DFT results

crystal & space group & system & theory & remark & result & measured \\
\hline
rhombohedral Na$_3$SI & R3m, rhombohedral & - & DFT-HSE06 & - & calculated minimum direct band gap 3.474 eV & - \\
HfTi2Ni2Si3 & Pm & - & DFT-PBEsol & - & N(E) within ~0.2 eV of E$_F$ 1.008 states/eV per atom & - \\
monoclinic Zr$_2$TiPdSi$_4$ & Pm, monoclinic & (010) plane strained biaxially by -2.4% & DFT-PBEsol & - & average volume per atom 15.7 Å³/atom & - \\
orthorhombic Fe$_2$PtNi & Cmmm, orthorhombic & uniaxially strained by -1% along [001] & DFT-PBE & - & lattice parameter along the a axis 5.202 Å; unit-cell edge length b 7.453 Å; c lattice constant 2.620 Å; mass density 11.95 g/cm3; mean NN distance 2.601 Å; minimum distance from Ni to its nearest neighbors 2.601 Å & - \\
trigonal InAl$_2$P$_3$ & P3m1, trigonal & - & GFN1-xTB (tight binding) & - & average volume per atom 23.1 Å³/atom & - \\
SrMg2Sb2 & P-3m1 & - & DFT-PBE & - & mass density 4.093 g/cm3; mean NN distance 2.995 Å; lattice parameter along the a axis 4.751 Å; c lattice constant 7.882 Å; ⟨d$_{NN}$⟩ (Sb site, 4-fold coordination) 2.900 Å & density 4.2 g/cm³ (Al2CaSi2 type, X-ray density), a = 4.701, c = 7.822 Å (polycrystal, powder X-ray diffraction) \\
tetragonal TaVS$_5$ & I4mm, tetragonal & - & DFT-PBEsol & - & mass density 2.997 g/cm3; mean NN distance 2.215 Å; lattice parameter along the a axis 6.259 Å; c lattice constant 11.10 Å; ⟨d$_{NN}$⟩ (V site, 5-fold coordination) 2.218 Å & - \\
anti-CdCl2-type Cs$_2$O & - & (0001) biaxial strain, ε$_∥$ = +2.4%, ε$_⊥$ = 0 & PET-MAD-S 1.6 (machine-learned potential) & doubtful: it relaxed to a cell whose proportions differ from the given one's by over 8% & E$_{strained}$ − E$_{unstrained}$ 3.948 meV/atom; average in-plane stress (σ$_{xx}$ + σ$_{yy}$)/2 (tensile > 0) 0.760 GPa & - \\
Ti3Mo5CN7 & Cm & +3.6% biaxial strain in the (010) plane & DFT-PBE & - & lattice parameter along the a axis 10.29 Å; unit-cell edge length b 5.618 Å; c lattice constant 5.820 Å; mass density 7.240 g/cm3; mean NN distance 2.184 Å; minimum distance from Ti to its nearest neighbors 2.148 Å & - \\
W$_2$Se$_3$S & - & ultrathin sheet, in-plane strain: +0.5%, biaxial & DFT-PBE & - & reciprocal of the direction-averaged inverse hole effective mass 0.434 m0; E$_{strained}$ − E$_{unstrained}$ 0.667 meV/atom; average in-plane stress σ$_{2D}$ (+ tensile, − compressive) 0.740 N/m & - \\
Fe4WTeO12 & Cmmm & - & PET-OMat-S (machine-learned potential) & - & average volume per atom 11.2 Å³/atom & - \\
tetragonal BaFe$_2$As$_2$ & I4/mmm, tetragonal & uniaxially strained by +2% along [110] & DFT-PBE & doubtful & strain averaged over the two transverse directions -0.600 % & - \\
rhombohedral Na$_2$V$_2$O$_3$S$_3$ & R3, rhombohedral & lattice fixed to that of Na$_2$Ta$_2$O$_3$S$_3$ & DFT-PBEsol & doubtful & net magnetic moment μ 0.23 μB/atom & - \\
trigonal Cu$_2$PbSnSe$_5$ & P3m1, trigonal & - & rev-vdW-DF2 & - & average volume per atom 22.4 Å³/atom & - \\
Fe3Ni5 & Pmm2 & +0.5% biaxial strain in the (001) plane & DFT-PBE & - & lattice parameter along the a axis 2.521 Å; unit-cell edge length b 7.088 Å; c lattice constant 5.052 Å; mass density 8.480 g/cm3; mean NN distance 2.489 Å; minimum distance from Ni to its nearest neighbors 2.475 Å & - \\
rhombohedral PbSi$_4$C$_5$ & R3m, rhombohedral & - & SCAN & doubtful: the gap is so narrow that the bands may be crossed or inverted & calculated bandgap 0.12 eV & - \\
hexagonal RhAl & P$\bar{6}$m2, hexagonal & - & DFT-PBEsol & - & N(E) within ~0.2 eV of E$_F$ 0.707 states/eV per atom; Fermi velocity averaged over the Fermi surface 5.021 10⁵ m/s & - \\
monoclinic BaCa$_3$O$_4$ & C2/m, monoclinic & (010) plane strained biaxially by -2.25% & rigid-ion Morse (force field) & - & average volume per atom 14.8 Å³/atom & - \\
rock-salt KCl & Fm$\bar{3}$m, cubic & (001) plane strained biaxially by -2.4% & GW (G₀W₀@PBE) & - & calculated minimum direct band gap 7.965 eV & unstrained KCl (rock salt, Fm-3m): band gap 8.7 eV (mostly low-temperature values) \\
orthorhombic K$_2$AgBi & Cmcm, orthorhombic & uniaxially strained by +1.5% along [100] & DFT-PBE & - & lattice parameter along the a axis 10.95 Å; unit-cell edge length b 8.454 Å; c lattice constant 6.465 Å; mass density 4.385 g/cm3; mean NN distance 3.265 Å; minimum distance from Bi to its nearest neighbors 2.819 Å & - \\
rhombohedral LiAgSbNbO$_6$ & R3, rhombohedral & - & SevenNet-l3i5+D3(BJ) (machine-learned potential) & - & bulk modulus K 152 GPa & - \\
MgZnCd2F8 & Immm & - & DFT-PBEsol & - & average volume per atom 13.3 Å³/atom & - \\
rhombohedral Zn$_2$GaAl$_3$O$_8$ & R$\bar{3}$m, rhombohedral & - & DFT-PBEsol & - & formation energy per atom -2.52 eV per atom & - \\
rhombohedral Mn$_2$Hg$_2$S$_3$Se & R3m, rhombohedral & - & MACE-MPA-0 (machine-learned potential) & not the ground state; without LO-TO splitting & highest-frequency Γ mode without LO–TO splitting 281 cm-1 & - \\
cubic AlLaO3 & Pm-3m & +2% uniaxial strain along [110] & GW (G₀W₀@PBE) & - & calculated minimum direct band gap 4.710 eV & unstrained AlLaO3 (R-3c): band gap 5.6 eV (single crystal, optical measurement) \\
rutile TiO$_2$ & P4$_2$/mnm, tetragonal & - & DFT-PBE & without LO-TO splitting & highest-frequency Γ mode without LO–TO splitting 769 cm-1 & highest zone-centre phonon 826 cm⁻¹ (rutile, single crystal, B2g mode) \\
orthorhombic Fe$_2$CoPdB$_2$ & Pma2, orthorhombic & - & DFT-PBEsol & - & N(E) within ~0.4 eV of E$_F$ 0.794 states/eV per atom; spin polarisation of the electronic states near the Fermi level -33.88 %; maximum spin magnetic moment on a single atom 2.220 μ_B & - \\
hexagonal BaBe$_3$O$_4$ & P$\bar{6}$2c, hexagonal & - & revPBE & - & average volume per atom 11.2 Å³/atom & - \\
monoclinic NiAu$_2$AgSn$_4$ & P2/m, monoclinic & - & SevenNet-l3i5 (machine-learned potential) & - & average volume per atom 22.2 Å³/atom & - \\
orthorhombic Al$_4$P$_3$As & Amm2, orthorhombic & - & DFT-r2SCAN & - & average volume per atom 21.1 Å³/atom & - \\
hexagonal WO$_3$ & P6/mmm, hexagonal & - & PET-OMAD-S (machine-learned potential) & - & average volume per atom 15.1 Å³/atom & volume 14.99 Å³/atom (diffraction) \\
orthorhombic SnGe$_2$SiO$_8$ & Immm, orthorhombic & uniaxially strained by +4.5% along [001] & HSE06@PBE & - & calculated minimum direct band gap 3.693 eV & - \\